Calculations on RbO4I (I41/a) with MACE-MPA-0 (machine-learned potential) yield an atomic volume of 21 Å^3/atom. In experiments on RbO4I (I41/a), the volume is 19.04 Å³/atom (diffraction).
With HSE06, we obtain for ScGeTaO6 (P42nm) an atomic volume of 11 Å^3/atom.
With vdW-DF3-opt1, we obtain for La2ZnSi(010) surface (#11) (4.1 Å film) a density of states within about 0.2 eV of the Fermi energy of 1.016 states/eV per atom.
Calculations on a neutral Br vacancy (1-fold site) in NbOBr3 (P-421m) (40-atom cell) with LDA yield a net magnetic moment of the simulation cell (spin only) of 1 μ_B and a highest spin moment of any atom of 0.373 μ_B.
With r²SCAN, we obtain for ordered Ge0.2Si0.8 (#141) a theoretical largest gap near E_F of 0.666 eV and a theoretical occupied-unoccupied gap of 0.666 eV. When Ge0.2Si0.8 (alloy, amorphous) is measured, the optical gap is 1.62 eV (film, hydrogenated (a-Si1-xGex:H), glow discharge).
With PET-MAD-S 1.6 (machine-learned potential), we obtain for BaPtBi (#194) a c44 of 20.60 GPa, a Poisson's ratio from the Hill-averaged bulk and shear moduli of 0.356, a longitudinal sound velocity v_l (polycrystalline) of 2.786 km s⁻¹, a shear sound speed (polycrystalline) of 1.318 km s⁻¹ and an elastic Debye temperature θ_D of 139.5 K.
Calculations on CaCu2Si(10-10) surface (#166) (7.1 Å film) with LDA (remark: doubtful: it includes the strain energy of another functional's geometry) yield a surface energy γ of 1.5 J/m2.
With MN12-SX, we obtain for TeS (P212121) a theoretical largest gap near E_F of 1.636 eV and a theoretical occupied-unoccupied gap of 1.636 eV.